Computed values

formula & symmetry & case & functional & remark & result & measured \\
\hline
fluorite-type strontium chloride & - & - & PBE0 & - & transverse optical phonon frequency at the Γ point 133 cm-1 & zone-centre TO phonon = 141 cm⁻¹ (fluorite, F1u mode, infrared) \\
SrGeO3 & Pm-3m & - & rev-vdW-DF2 & - & a-axis lattice constant 3.826 Å & - \\
C15 HfMo$_2$ & - & - & r²SCAN0 & - & total magnetic moment per atom 0.05 μB per atom & - \\
Pb2Nb2O3(SeO3)4 & C2/c & - & r²SCAN & - & volume per atom 15.8 A^3/atom & volume = 15.45 Å³/atom (293 K, diffraction) \\
BaNiF$_4$ (barium nickel fluoride) & #36 & - & PBE+U & - & computed minimum direct energy gap 5.41 eV & - \\
o-terbium manganite & - & - & RPBE & - & a-axis lattice constant 6.034 Å; cell length b 7.424 Å; unit cell dimension c 5.362 Å & a = 5.838 Å (295 K, neutron diffraction, on the paper's own axes) \\
BaGa$_2$Ge$_2$O$_8$ & #14 & - & RPBE & - & volume per atom 17.0 A^3/atom & volume = 15.61 Å³/atom (diffraction) \\
Cr$_2$O$_8$Sr$_3$ & #166 & - & B3LYP & - & ΔE$_f$ -2.66 eV atom⁻¹ & - \\
orthorhombic perovskite strontium hafnate & #62 & - & r²SCAN & - & volume per atom 13.6 A^3/atom & - \\
L21 GeRu$_2$V & - & - & BLYP & - & a-axis lattice constant 6.118 Å & - \\
antifluorite Mg2Sn & Fm-3m & on the r2SCAN+D4 structure & r²SCAN & - & electronic contribution to the dielectric constant 15.0 & electronic permittivity = 15.5 \\
C$_2$LuNi & #38 & - & r²SCAN0 & - & a-axis lattice constant 3.463 Å; cell length b 4.423 Å; unit cell dimension c 5.935 Å & a = 3.451, b = 4.479, c = 5.986 Å (single crystal, 298 K, single-crystal XRD, on the paper's own axes) \\
Na2In2GeS6 & Cc & on the r2SCAN+rVV10 structure & TASK & - & computed energy band gap 3.46 eV & band gap = 3.17 eV (powder, 298 K, UV-vis diffuse reflectance) \\
hexagonal ReB2 & P63/mmc & - & HSE06+D3 & - & Debye temperature (Θ$_D$) 785 K & Debye temperature = 738 K (polycrystal, 300 K, from elastic constants, resonant ultrasound spectroscopy) \\
SrIn$_2$O$_4$ (strontium indate) & #62 & - & MS2 & - & a-axis lattice constant 9.833 Å; cell length b 3.279 Å; unit cell dimension c 11.527 Å & a = 9.809, b = 3.265, c = 11.449 Å (diffraction, on the paper's own axes) \\
FeB-type zirconium monosilicide & - & - & vdW-DF2 & - & ΔE$_f$ -0.63 eV atom⁻¹ & formation enthalpy = -37 kcal/mol (FeB type, 298 K) \\
Co2FeSi & Fm-3m & - & PET-OMATPES (a learned potential that was trained on r²SCAN), at its own relaxed structure and not DFT's & - & volume per atom 11.0 A^3/atom & - \\
B$_4$Cr$_3$ & #71 & - & r²SCANh & in its own antiferromagnetic order & total magnetic moment per atom 0.00 μB per atom & - \\
omega-tungsten diboride & - & - & r²SCAN+D4 & - & volume per atom 9.1 A^3/atom & volume = 8.91 Å³/atom (diffraction) \\
KF (potassium fluoride) & #225 & - & PBEsol & - & longitudinal sound velocity 4.71 km/s; transverse acoustic velocity 2.65 km/s; Debye temperature (Θ$_D$) 327 K & longitudinal speed of sound = 4.651 km/s (rock salt, 298 K, Hill average of single-crystal constants, ultrasonic pulse), transverse speed of sound = 2.55 km/s (rock salt, polycrystal), Debye temperature = 340 K (calorimetric) \\
åkermanite (dicalcium magnesium disilicate) & - & - & r²SCAN & - & volume per atom 12.7 A^3/atom & volume = 12.81 Å³/atom (diffraction) \\
tiemannite (mercury selenide) & - & - & PET-MAD (a learned potential that was trained on r²SCAN), at its own relaxed structure and not DFT's & - & volume per atom 29.8 A^3/atom & volume = 27.98 Å³/atom (diffraction) \\
B$_2$HfO$_5$ & #14 & - & r²SCAN+rVV10 & - & cohesive energy 7.29 eV atom⁻¹ & - \\
1T-vanadium diselenide & - & - & revPBE & from a calculation that gave no moduli & second-order elastic constant C$_{11}$ 65.7 GPa; second-order elastic constant C$_{12}$ 13.6 GPa; second-order elastic constant C$_{13}$ 0.1 GPa; second-order elastic constant C$_{33}$ 0.3 GPa; second-order elastic constant C$_{44}$ 0.0 GPa; second-order elastic constant C$_{66}$ 29.1 GPa & - \\
ThOSe & P4/nmm & - & AM05 & - & a-axis lattice constant 3.997 Å; unit cell dimension c 7.004 Å & a = 4.038, c = 7.019 Å (PbFCl type, X-ray diffraction) \\
Rb$_2$ZrF$_6$ (rubidium hexafluorozirconate) & #164 & - & HSEsol & - & a-axis lattice constant 6.103 Å; unit cell dimension c 4.756 Å & a = 6.16, c = 4.82 Å (diffraction) \\
lacunar spinel GaV4Se8 & F-43m & - & AM05 & - & volume per atom 19.3 A^3/atom & volume = 20.02 Å³/atom (diffraction) \\
CsCu2I3 & Cmcm & - & r²SCAN & - & a-axis lattice constant 10.140 Å; cell length b 13.411 Å; unit cell dimension c 6.307 Å & a = 10.505, b = 13.147, c = 6.072 Å (diffraction, on the paper's own axes) \\
tetragonal bismuth oxychloride & - & - & RPBE & it relaxed far from the starting structure; without LO-TO splitting & highest phonon wavenumber at q = 0 (without LO–TO splitting) 477 cm-1 & - \\
MgB$_4$ (magnesium tetraboride) & #62 & - & r²SCAN-L & - & ΔE$_f$ -0.16 eV atom⁻¹ & formation enthalpy = -105.1 kJ/mol (298 K) \\
CaP$_2$Zn$_2$ & #164 & - & LAK & - & computed energy band gap 1.48 eV & - \\
zinc aluminate spinel & #227 & - & LDA & the highest polar mode's & transverse optical phonon frequency at the Γ point 662 cm-1 & - \\